First-principles data

Sc6GeS3 (P21/m) by DFT (r2SCAN) -> volume 19.8 Å³ per atom
Cs12Rb3Au4 (Im-3m) by DFT (r2SCAN) -> volume 82.8 Å³ per atom
ReSi (P213) by DFT (r2SCAN) -> volume 13.6 Å³ per atom [experimental value: volume 13.61 Å³/atom (diffraction)]
GeV2O7 (Pa-3, No. 205) by hybrid DFT (HSE06) -> volume 14.6 Å³ per atom